DFT results

Formula & Symmetry & System & experiment & Method & Calculated band gap [eV] \\
\hline
MgAlY$_6$C$_2$ & P4/mmm, tetragonal & periodic 1/1 multilayer & - & hybrid DFT (HSE06) & 0.0 \\
L10 CoNi & P4/mmm & 1 + 1 superlattice & - & GW (G0W0 from PBEsol) & 0.0 \\
Sc4Hf2TlIn & P4/mmm & 2 + 2 superlattice & - & hybrid DFT (HSE06) & 0.0 \\
Y3HfO & Pm-3m & - & - & hybrid DFT (HSE06) & 0.0 \\
GdScCu$_4$ & Pmma, orthorhombic & periodic 1/1 multilayer & - & DFT-PBEsol & 0.0 \\
CoPdMn$_2$ & R$\bar{3}$m, rhombohedral & - & - & BEEF-vdW & 0.0 \\
Zn2SnPbPBi2Sb & P1 & 2 + 2 superlattice & - & hybrid DFT (HSE06) & 0.0 \\
Zr$_2$SiGe & Pmc2$_1$, orthorhombic & periodic 1/1 multilayer & - & DFT (LDA) & 0.0 \\
MnSeS & P3m1, trigonal & periodic 1/1 multilayer & - & hybrid DFT (HSE06) & 0.0 \\
Hg2SnGeAs2P2 & P-4 & 2 + 2 superlattice & - & hybrid DFT (HSE06) & 0.0 \\
SnPbO$_2$ & P2$_1$/m, monoclinic & periodic 4/4 multilayer & - & HSE12s & 0.4 \\
LiTlBr4 & C2/m & - & - & LDA (VWN) & 1.0 \\
GeSb$_2$Se$_4$ & - & two-dimensional crystal, parallel bilayer, Se-on-Ge stacking & - & DFT (LDA) & 0.0 \\
cadmium titanate & R3c, rhombohedral & - & CdTiO3 (Pnma): band gap = 2.8 eV (powder, diffuse reflectance) & DFT-PBEsol & 2.5 \\
AlN & F-43m & - & band gap = 5.34 eV (zinc blende, indirect) & HSE06@PBE & 4.6 \\
Y$_4$C$_2$SeS & R3m, rhombohedral & periodic 1/1 multilayer & - & hybrid DFT (HSE06) & 1.0 \\
La$_2$SeSF$_2$ & P2$_1$/m, monoclinic & periodic 2/2 multilayer & - & TPSSh & 1.9 \\
Lu$_3$AlO & Pm$\bar{3}$m, cubic & - & - & vdW-DF-C09 & 0.0 \\
lanthanum sulfide & P2$_1$/m, monoclinic & - & La2S3 (phase not stated): band gap = 2.8 eV & QSGW & 2.2 \\
RhPt$_2$AlGa & Cmmm, orthorhombic & periodic 2/2 multilayer & - & MGGAC & 0.0 \\
CrCoGe & P6$_3$/mmc, hexagonal & - & - & LAK & 0.0 \\
WMoP2Br2 & P3m1, trigonal & - & - & rev-vdW-DF2 & 0.0 \\
TaIr$_3$ & P6$_3$/mmc, hexagonal & - & - & DFT-PBEsol & 0.0 \\
Tl$_2$Al$_2$P$_2$SbAs & Pmm2, orthorhombic & periodic 1/1 multilayer & - & DFT (LDA) & 0.0 \\